DFT results

nickel monoaluminide in P6̄m2 / EAM (force field) (remark: doubtful: it relaxed to a cell whose proportions differ from the given one's by over 8%) / volume 13.7 Å³/atom; vs experimental value: NiAl (Pm-3m): volume 11.96 Å³/atom (diffraction)
ordered Cd₀.₅Hg₀.₅S in P3m1 / PBE / volume 26.5 Å³/atom
ordered CdSe₀.₂₅Te₀.₇₅ in P4̄m2 / PET-OMAD-S (machine-learned potential) / volume 32.6 Å³/atom
zinc-blende Sn₀.₅Ge₀.₅, +1.6% (001) biaxial strain / r2SCAN / volume 29.3 Å³/atom
NbMoCSi in P3m1 / r2SCAN / volume 13.2 Å³/atom
calcium palladium germanide CaPd₂Ge₂ in I4/mmm / LDA / volume 17.9 Å³/atom
Ta-W-Ti compound TaW₂Ti in Pmmm / PET-OMAD-S (machine-learned potential) / volume 16.1 Å³/atom
Mg3Sb2 in P-3m1 / LDA / volume 25.3 Å³/atom; vs experimental value: volume 26.18 Å³/atom (diffraction)
Au2S in Pn-3m / PBEsol (remark: doubtful) / volume 23.9 Å³/atom; vs experimental value: volume 21.09 Å³/atom (diffraction)
anatase titanium dioxide in I4₁/amd, +2% (001) biaxial strain / PBEsol / volume 11.5 Å³/atom; vs experimental value: unstrained TiO2 (I41/amd): volume 12.01 Å³/atom (diffraction)
ZnSe in P63/mmc / PET-OMat-S (machine-learned potential) / volume 19.6 Å³/atom; vs experimental value: ZnSe (F-43m): volume 22.76 Å³/atom (diffraction)
ordered GaP₀.₅Sb₀.₅ in P4̄m2 / LDA / volume 23.6 Å³/atom
MgSiS₃ in R3̄ / PBEsol / volume 17.6 Å³/atom
Mg2Si in Fm-3m, +0.5% biaxial strain in the (110) plane / PBEsol / volume 21.3 Å³/atom; vs experimental value: unstrained Mg2Si (Fm-3m): volume 21.22 Å³/atom (diffraction)
rock-salt BaS in Fm-3m / PBE / volume 34.1 Å³/atom; vs experimental value: volume 32.58 Å³/atom (diffraction)
Mo3Ir in Pm-3n / CHGNet 0.3.0 (machine-learned potential) / volume 15.5 Å³/atom
vacancy-ordered double perovskite cesium tellurium bromide in Fm3̄m / PET-OMat-S (machine-learned potential) / volume 40.8 Å³/atom; vs experimental value: volume 35.71 Å³/atom (diffraction)
cubic boron arsenide in F4̄3m, -2.4% (001) biaxial strain / PBE+D3 / volume 13.2 Å³/atom; vs experimental value: unstrained BAs (F-43m): volume 13.63 Å³/atom (diffraction)
L12 Pt₃Sn / PBE / volume 16.9 Å³/atom; vs experimental value: volume 16.00 Å³/atom (diffraction)
Na2Te in Fm-3m / PBEsol / volume 31.8 Å³/atom; vs experimental value: volume 32.42 Å³/atom (diffraction)
cubic Laves phase MgCu₂ / PBE / volume 14.6 Å³/atom; vs experimental value: volume 14.42 Å³/atom (diffraction)
B2 ruthenium monosilicide, +0.75% uniaxial deformation along [110] / PBE / volume 12.7 Å³/atom
hexagonal graphite (carbon), -1% (0001) biaxial strain / GFN1-xTB (tight binding) / volume 8.4 Å³/atom; vs experimental value: unstrained C (P63/mmc): volume 8.82 Å³/atom (diffraction)
zinc-blende GaAs in F-43m, at 2 GPa / r2SCAN / volume 22.3 Å³/atom; vs experimental value: GaAs (F-43m) at ambient pressure: volume 22.59 Å³/atom (diffraction)
rock-salt sodium chloride in Fm3̄m / PET-OMat-S (machine-learned potential) / volume 23.1 Å³/atom; vs experimental value: volume 22.43 Å³/atom (298 K, diffraction)
θ-tantalum nitride in P6̄m2, +0.75% uniaxial deformation along [11̄00] / PET-OMat-S (machine-learned potential) / volume 11.0 Å³/atom; vs experimental value: unstrained TaN (P-6m2): volume 10.78 Å³/atom (diffraction)
zinc-blende gallium antimonide in F4̄3m / PBEsol / volume 28.6 Å³/atom
ScInN2 in P4/mmm / PET-OMat-S (machine-learned potential) / volume 12.3 Å³/atom
ordered CdS₀.₅Se₀.₅ in P4̄m2, -0.8% (001) biaxial strain / revTPSS / volume 27.3 Å³/atom
3C-silicon carbide in F4̄3m, at p = 9 GPa / GFN1-xTB (tight binding) / volume 10.8 Å³/atom; vs experimental value: SiC (F-43m) at ambient pressure: volume 10.35 Å³/atom (diffraction)
antifluorite Li2Se in Fm-3m, at 8 GPa / vdW-DF-cx / volume 15.4 Å³/atom; vs experimental value: Li2Se (Fm-3m) at ambient pressure: volume 18.05 Å³/atom (diffraction)
tin hydride SnH₂ in I4/mmm / PBEsol / volume 12.1 Å³/atom